trigonal CGa<sub>3</sub>N<sub>3</sub>Si (space group P3m1, #156) was studied in r2SCAN+rVV10, where its shear modulus equals 131 GPa and its Young's modulus (Y) equals 325 GPa.
tetragonal C<sub>4</sub>NbTa<sub>4</sub> (space group I4/m, #87) was studied in PBEsol, where its shear modulus equals 184 GPa and its Young's modulus (Y) equals 456 GPa.
monoclinic Lu<sub>7</sub>O<sub>32</sub>VY<sub>8</sub> (space group Cm, #8) was studied in r2SCAN, where its shear modulus equals 69 GPa and its Young's modulus (Y) equals 182 GPa.
cubic AlBe<sub>4</sub>Pt (space group F-43m, #216) was studied in r2SCAN, where its shear modulus equals 141 GPa and its Young's modulus (Y) equals 330 GPa.
tetragonal Cu<sub>2</sub>TaTi (space group P4/nmm, #129) was studied in r2SCAN, where its shear modulus equals 52 GPa and its Young's modulus (Y) equals 140 GPa.
Within r2SCAN, Sc2Si (space group I4/mcm) is found to have a shear modulus of 51 GPa and a Young's modulus (Y) of 126 GPa.
Within r2SCAN+rVV10, monoclinic F<sub>8</sub>In<sub>2</sub>Zn<sub>3</sub> (space group C2/m, #12) is found to have a shear modulus of 8 GPa and a Young's modulus (Y) of 21 GPa.
Within r2SCAN, monoclinic NaO<sub>8</sub>Ta<sub>3</sub> (space group P2<sub>1</sub>/c, #14) is found to have a shear modulus of 66 GPa and a Young's modulus (Y) of 168 GPa.
Within r2SCAN+rVV10, tetragonal AsCdP (space group P4<sub>1</sub>2<sub>1</sub>2, #92) is found to have a shear modulus of 26 GPa and a Young's modulus (Y) of 67 GPa.
Within r2SCAN+U, monoclinic Fe<sub>3</sub>Li<sub>4</sub>Ni<sub>3</sub>O<sub>16</sub>W<sub>2</sub> (space group Cm, #8) is found to have a shear modulus of 67 GPa and a Young's modulus (Y) of 172 GPa.
AcIr3Ga2 (space group P6/mmm) was studied in r2SCAN, where its shear modulus equals 88 GPa and its Young's modulus (Y) equals 227 GPa.
Within r2SCAN+U, monoclinic Ni<sub>8</sub>O<sub>32</sub>Rh<sub>15</sub>V (space group Cm, #8) is found to have a shear modulus of 44 GPa and a Young's modulus (Y) of 122 GPa.
MoCoPt2 (space group P4/mmm) was studied in r2SCAN, where its shear modulus equals 118 GPa and its Young's modulus (Y) equals 306 GPa.
Within r2SCAN+rVV10, tetragonal LaMgPdSi<sub>2</sub> (space group P4/nmm, #129) is found to have a shear modulus of 55 GPa and a Young's modulus (Y) of 138 GPa.
Within r2SCAN, tetragonal ordered Mg<sub>0.2</sub>Cd<sub>0.8</sub>Te (space group I-4, #82) is found to have a shear modulus of 14 GPa and a Young's modulus (Y) of 37 GPa.
Within PBEsol, VNiB (space group Pnma) is found to have a shear modulus of 178 GPa and a Young's modulus (Y) of 441 GPa.
Within r2SCAN+rVV10, tetragonal La<sub>5</sub>Se<sub>8</sub>Sr (space group I-4, #82) is found to have a shear modulus of 32 GPa and a Young's modulus (Y) of 84 GPa.
Within r2SCAN, Zr5Ga2C3 (space group R-3m) is found to have a shear modulus of 104 GPa and a Young's modulus (Y) of 253 GPa.
Within r2SCAN+D4, orthorhombic BiCuTe<sub>2</sub> (space group Pnma, #62) is found to have a shear modulus of 19 GPa and a Young's modulus (Y) of 49 GPa.
Mn13Fe11O32 (space group P-1) was studied in r2SCAN+U, where its shear modulus equals 57 GPa and its Young's modulus (Y) equals 153 GPa.
monoclinic CdMg<sub>2</sub>Se<sub>3</sub> (space group Cc, #9) was studied in r2SCAN, where its shear modulus equals 17 GPa and its Young's modulus (Y) equals 45 GPa.
LaNiIn4 (space group Cmcm) was studied in r2SCAN, where its shear modulus equals 36 GPa and its Young's modulus (Y) equals 93 GPa.
orthorhombic PdSn<sub>2</sub> (space group Pnnm, #58) was studied in r2SCAN, where its shear modulus equals 30 GPa and its Young's modulus (Y) equals 80 GPa.
Within r2SCAN, Ta2V3Si (space group P63/mmc) is found to have a shear modulus of 77 GPa and a Young's modulus (Y) of 205 GPa.
Within r2SCAN+rVV10, In5Bi3 (space group I4/mcm) is found to have a shear modulus of 7 GPa and a Young's modulus (Y) of 20 GPa.
Within r2SCAN+rVV10, MgAu2F8 (space group P21/c) is found to have a shear modulus of 19 GPa and a Young's modulus (Y) of 48 GPa.
Within r2SCAN, monoclinic K<sub>2</sub>O<sub>7</sub>Se<sub>2</sub> (space group C2/c, #15) is found to have a shear modulus of 13 GPa and a Young's modulus (Y) of 34 GPa.
Within r2SCAN+rVV10, orthorhombic CdHgMg<sub>2</sub>Se<sub>4</sub> (space group Pmn2<sub>1</sub>, #31) is found to have a shear modulus of 15 GPa and a Young's modulus (Y) of 40 GPa.
Within r2SCAN+rVV10, Cs2Ag2SnTe4 (space group C222) is found to have a shear modulus of 8 GPa and a Young's modulus (Y) of 20 GPa.
Within r2SCAN, rhombohedral Sc<sub>4</sub>SeTe<sub>2</sub> (space group R-3m, #166) is found to have a shear modulus of 31 GPa and a Young's modulus (Y) of 81 GPa.
Within r2SCAN+rVV10, Ti3AlC2 (space group P63/mmc) is found to have a shear modulus of 141 GPa and a Young's modulus (Y) of 332 GPa. As measured, it has a shear modulus of 124 GPa (295 K, pulse-echo ultrasound) and a Young's modulus of 260 GPa (polycrystal, nanoindentation).
rhombohedral MoO<sub>6</sub>V<sub>3</sub> (space group R3, #146) was studied in r2SCAN+U, where its shear modulus equals 62 GPa and its Young's modulus (Y) equals 170 GPa.